PBEsol gives MnAg<sub>2</sub>Sn (Fm-3m) a cell volume per atom of 18 A^3/atom.
MS1 gives MgCdS2 (P3m1) (+1% biaxial strain in the (10-10) plane) a cell volume per atom of 25 A^3/atom.
HSE06+D3 predicts that HfZr<sub>3</sub>Se<sub>12</sub> (Cm) (under uniaxial strain of +3% in the [010] direction) has a cell volume per atom of 24 A^3/atom.
r²SCAN gives Mo<sub>5</sub>Ru (C2/m) a cell volume per atom of 15 A^3/atom.
PBEsol predicts that Tl<sub>4</sub>MnSnF<sub>12</sub> (R-3m) ((0001) biaxial strain, ε = +0.5%) has a cell volume per atom of 17 A^3/atom.
PET-OMat-S (machine-learned potential) gives MnN (I4/mmm) ((100) biaxial strain, ε = -2%) a cell volume per atom of 8 A^3/atom.
PET-OMat-S+D3(BJ) (machine-learned potential) gives Li<sub>2</sub>ZnSiTe<sub>4</sub> (I-4) a cell volume per atom of 28 A^3/atom.
MACE-MPA-0 (machine-learned potential) predicts that C49 ZrSi<sub>2</sub> (under uniaxial strain of +0.75% in the [100] direction) has a cell volume per atom of 17 A^3/atom. Experiment gives unstrained ZrSi2 (Cmcm) a volume of 16.71 Å³/atom (diffraction).